Calculated properties

Ir₅Ni (P6̄m2, No. 187) / DFT (LDA) / D(E) averaged from about 0.2 eV below to about 0.2 eV above EF: 1.236 states/eV per atom
SnBiSbTe₄ (R3m, No. 160) / rev-vdW-DF2 / volume per atom: 33 Å³/atom
CuAgCl₂ (P4̄m2, No. 115), 4 GPa / MACE-MPA-0 (machine-learned potential) (remark: doubtful: it relaxed to a cell whose proportions differ from the given one's by over 8%; without LO-TO splitting) / ω_max(Γ): 244 cm⁻¹
ZnSiN₂ (P3m1, No. 156), 4.5 GPa / DFT-PBE / volume per atom: 11 Å³/atom
Cr₃FeSi₄ (R3, No. 146) / DFT (LDA) / net spin moment: 0.4 μB per atom
Ga (I-43d), +1% biaxial strain in the (111) plane / revPBE+D3(BJ) / D(E) averaged from about 0.2 eV below to about 0.2 eV above EF: 0.396 states/eV per atom
AuCd₂ (Fm3̄m, No. 225) / SevenNet-l3i5 (machine-learned potential) / volume per atom: 24 Å³/atom
α-V₂O₅ (Pmmn, No. 59) / PET-OMat-S (machine-learned potential) (remark: doubtful: it relaxed to a cell whose proportions differ from the given one's by over 8%) / volume per atom: 14 Å³/atom [experiment: volume = 12.65 Å³/atom (diffraction)]
HgSnSeTe (R3m, No. 160) / DFT-PBE (remark: doubtful) / mean Fermi speed: 7.719 10⁵ m/s
zinc-blende GaSb (F-43m) / DFT-PBE / empirically estimated Vickers hardness: 4.304 GPa / speed of sound (longitudinal, polycrystalline): 3.978 km s⁻¹ / S-wave velocity of the polycrystalline material: 2.317 km s⁻¹ / Debye temperature derived from elastic moduli: 246.4 K [experiment: hardness = 450 kgf/mm² (zincblende), longitudinal speed of sound = 4.26 km/s (298 K), transverse speed of sound = 2.52 km/s, Debye temperature = 266 K]
Mg₂PI (R3m, No. 160) / HSE06@PBE / calculated smallest direct gap: 1.967 eV
Hf₃WO₈ (Pmmm, No. 47) / vdW-DF-cx (remark: doubtful: it includes the strain energy of another functional's geometry) / ΔHf: -3.2 eV per atom
Ge₃Sn (P3m1, No. 156) / DFT (LDA) / lowest q = 0 optical phonon frequency ν_opt (minus sign if imaginary): 46.10 cm⁻¹
Pd₂HgAg (C2/m, No. 12), (010) plane strained biaxially by +1% / DFT-PBE / electronic DOS g(EF): 0.485 states/eV per atom / strain-induced change in total energy: 1.866 meV/atom / average in-plane stress (tensile positive): 1.710 GPa
NaLiTa₂S₆ (R32, No. 155) / DFT-PBEsol / mass density: 4.904 g/cm^3 / average nearest-neighbor distance ⟨dNN⟩: 2.440 Å / lattice parameter along the a axis: 6.506 Å / c-axis length: 16.19 Å / mean first-shell distance ⟨R⟩ for the S site: 2.423 Å
MnFeCoNi (P3m1, No. 156) / DFT-PBEsol / D(E) averaged from about 0.2 eV below to about 0.2 eV above EF: 1.290 states/eV per atom / mean Fermi speed: 2.497 10⁵ m/s / spin polarization P close to the Fermi level: -20.15 % / direction-averaged Drude plasma frequency: 5.106 eV / Drude ħω_p (ab-plane component): 5.432 eV / ωp ∥ c: 4.383 eV
WSi₂ (Fm3̄m, No. 225) / DFT-PBEsol / mass density: 8.023 g/cm^3 / average nearest-neighbor distance ⟨dNN⟩: 2.527 Å / lattice parameter along the a axis: 5.835 Å / shortest W–X distance (X any atom): 2.527 Å [experiment: WSi2 (C11b, I4/mmm): density = 9870 kg/m³]
Cu₂SSe (P3m1, No. 156) / DFT-PBE / volume per atom: 19 Å³/atom
ScSbSe₂Te, free-standing 2D crystal / RPBE (remark: doubtful) / ionisation energy: 6.0 eV
Hf₂ZrSi₃N₈ (P1, No. 1), (010) plane strained biaxially by -1% / optB88-vdW / orientationally averaged effective hole mass (harmonic average): 1.462 m_0
MgZnO₂ (I4̄2d, No. 122), (100) plane strained biaxially by -0.5% / DFT-PBE / calculated smallest direct gap: 2.047 eV [experiment: MgZnO2 (alloy, P63mc): band gap = 4.5 eV (film)]
Sc₂Ge₂Te₅ (P3m1, No. 156), P3m1 ordering, 29% unlike pairs / PET-MAD-S 1.6 (machine-learned potential) (remark: doubtful: it includes the strain energy of another functional's geometry) / ΔHf: -0.7 eV per atom
RbB₃C₅ (Amm2, No. 38) / SevenNet-l3i5 (machine-learned potential) / ΔHf: 0.1 eV per atom
NaIn₃ (Pm3̄m, No. 221) / PET-OMAD-S (machine-learned potential) / ΔHf: -0.1 eV per atom